DFT results

According to HSE, chalcopyrite CdSiAs2 has an atomic volume of 24.0 Å3/atom.
According to r²SCAN, Ni2C in R-3m, rhombohedral has an atomic volume of 9.0 Å3/atom.
According to r²SCAN, Ba3WO6 in P21/c has an atomic volume of 17.0 Å3/atom.
At the r²SCAN level, CoAgSnGe2 in Pmmn (no spin) shows an atomic volume of 17.6 Å3/atom.
At the r²SCAN level, CrNiC in Pc, monoclinic shows an atomic volume of 9.6 Å3/atom.
As measured, Ti2O3 (R-3c) has a volume of 10.53 Å³/atom (diffraction). According to r²SCAN, Ti2O3 in Ia-3, cubic has an atomic volume of 10.7 Å3/atom.
At the GGA-PBEsol level, Ni11Sb in P-3m1 shows an atomic volume of 11.1 Å3/atom.
According to r²SCAN, CsFe4S8 in P1, triclinic has an atomic volume of 28.5 Å3/atom.
According to r²SCAN, ZrMo2N4 in Pbcn, orthorhombic has an atomic volume of 11.3 Å3/atom.
According to r2SCAN+rVV10, Co5Al2Te3 in P-3m1, trigonal has an atomic volume of 16.3 Å3/atom.
In experiments on NaGaH4 (Cmcm), the volume is 13.32 Å³/atom (diffraction). At the r2SCANh level, NaGaH4 in I41/amd, tetragonal shows an atomic volume of 12.9 Å3/atom.
At the r2SCAN+rVV10 level, GaAlS3 in R3m, rhombohedral (spin-unpolarized) shows an atomic volume of 18.8 Å3/atom.
At the r2SCAN+rVV10 level, CuHgPCl in I41/amd shows an atomic volume of 26.8 Å3/atom.
Measurements on CrB2 (P6/mmm) find a volume of 7.82 Å³/atom (diffraction). At the r²SCAN level, AlB2-type CrB2 in P6/mmm (no spin) shows an atomic volume of 7.4 Å3/atom.
At the r²SCAN level, TaSi in Cmcm shows an atomic volume of 15.1 Å3/atom.
According to r2SCAN+rVV10, CuHfTaTe5 in P21/m, monoclinic has an atomic volume of 28.0 Å3/atom.
According to r²SCAN, Mn4N3 in R-3m, rhombohedral has an atomic volume of 10.1 Å3/atom.
At the r2SCAN+rVV10 level, Mn2Te2Se in C2/c, monoclinic shows an atomic volume of 26.3 Å3/atom.
At the r²SCAN level, SmAgUO5 in P4/nmm, tetragonal shows an atomic volume of 13.5 Å3/atom.
At the r²SCAN level, LuGa3O6 in Pbca, orthorhombic shows an atomic volume of 11.8 Å3/atom.
At the r²SCAN level, Ge3WN4 in P63/mmc, hexagonal shows an atomic volume of 14.7 Å3/atom.
According to r2SCAN+rVV10, Cu2Ga2TaSe5 in P1, triclinic has an atomic volume of 21.1 Å3/atom.
According to r2SCAN+rVV10, AgInO(AsO4) in C2/m, monoclinic has an atomic volume of 14.7 Å3/atom.
At the r²SCAN level, K2PtAs2 in Cmcm, orthorhombic shows an atomic volume of 28.1 Å3/atom.